cubic perovskite KTaO3 was studied in DFT (PBEsol), where its volume equals 13 Å^3/atom. In experiments on KTaO3 (Pm-3m), the volume is 12.69 Å³/atom (298 K, diffraction).
Nb2C [P-3m1] (-1.5% uniaxial strain along [11-20]) was studied in DFT (PBE), where its average lateral strain equals 0.428 %.
Within HSE06@PBE, ordered Sn0.1Si0.4Ge0.5 [I-4] (+2% uniaxial strain along [100], other dimensions held) is found to have a theoretical direct band gap of 1.573 eV.
Within DFT-LDA, Li2Y [Fd-3m] is found to have a VRH Poisson's ratio of 0.351, a polycrystalline longitudinal elastic wave velocity vl of 3.900 km s⁻¹, a polycrystalline transverse sound velocity of 1.867 km s⁻¹ and a θD from the mean sound velocity of 223.9 K.
W2Mo2STe7 [Pm] (-2% uniaxial strain along [100]) was studied in r2SCAN meta-GGA, where its theoretical energy gap equals 0.9 eV.
Within DFT (PBE), ScSi2NbO8 [I-4m2] is found to have a volume of 11 Å^3/atom.
Within PBE+U, RbHoFeF6 [Imma] is found to have an a-axis lattice constant of 7.638 angstrom, a cell length b of 8.175 angstrom and a c-axis lattice parameter of 11.35 angstrom.
Ca3Zr3In2C2 [P-4m2] was studied in DFT (PBEsol), where its volume equals 21 Å^3/atom.
Within PET-OMAD-S (machine-learned potential), body-centered tetragonal In (at 1 GPa) (remark: doubtful: it relaxed to a cell whose proportions differ from the given one's by over 8%) is found to have a volume of 25 Å^3/atom. In experiments on In (I4/mmm) at ambient pressure, the volume is 25.49 Å³/atom (diffraction).
Ba2SrTi3O9 [P4mm] was studied in r2SCAN meta-GGA, where its theoretical direct band gap equals 2.601 eV.
ScZnAlO4 [R3m] (-1% biaxial strain in the (0001) plane) was studied in DFT (PBEsol) (remark: doubtful), where its hole effective mass (harmonic mean over directions) equals 1.786 m_e.
Within PBE+D3(BJ), tetragonal BiOBr is found to have a theoretical energy gap of 2.2 eV. In the lab, it shows a band gap of 2.8 eV.
Ti3MoS7Se [P3m1] (+3.6% uniaxial strain along [11-20], other dimensions held) was studied in PBE+D3(BJ), where its avg. NN distance rNN equals 2.430 angstrom, its shortest S–neighbor distance in the first coordination shell equals 2.394 angstrom and its longest center-to-vertex distance in the S coordination polyhedron equals 2.454 angstrom.
VO2(R) was studied in DFT-LDA, where its magnetization M equals 0.3 μB/atom.
Within DFT (PBEsol), ZrW2MoN4 [P2/m] (-3% biaxial strain in the (001) plane) is found to have a volume of 10 Å^3/atom.
Within DFT (PBEsol), SrCaHfTiO6 [I-4] is found to have a volume of 12 Å^3/atom.
CuZnNI [R3m] was studied in r2SCAN meta-GGA, where its formation enthalpy equals 0.4 eV/atom.
Within PBE+U, PbZrO3 [Pm-3m] (on the lattice of PbTiO3) is found to have a theoretical energy gap of 2.4 eV.
Within HSE03, VCuI2F [P2/m] is found to have a magnetization M of 0.0 μB/atom.
RuNiAl4 [R-3m] was studied in AM05, where its near-Fermi-level density of states (DOS, window half-width ≈ 0.2 eV) equals 0.545 states/eV per atom.
SrIn2As2 [P63/mmc] (-3.6% uniaxial strain along [11-20], other dimensions held) was studied in r2SCAN meta-GGA (remark: without LO-TO splitting), where its highest Γ-point phonon frequency equals 219 cm-1.
ordered CdS0.5Se0.5 [P3m1] (P3m1 order with 50% unlike pairs) was studied in HSE06 hybrid DFT (remark: doubtful: it includes the strain energy of another functional's geometry), where its relative energy taking the P3m1 atomic ordering with 33% unlike-species pairs as zero equals 0.296 meV per atom.
Within DFT (PBEsol), CdHfO3 [C2/m] is found to have a volume of 14 Å^3/atom.
Within DFT (PBE), Pb2HfTiO6 [Amm2] is found to have an average electron effective mass of 0.51 m_e.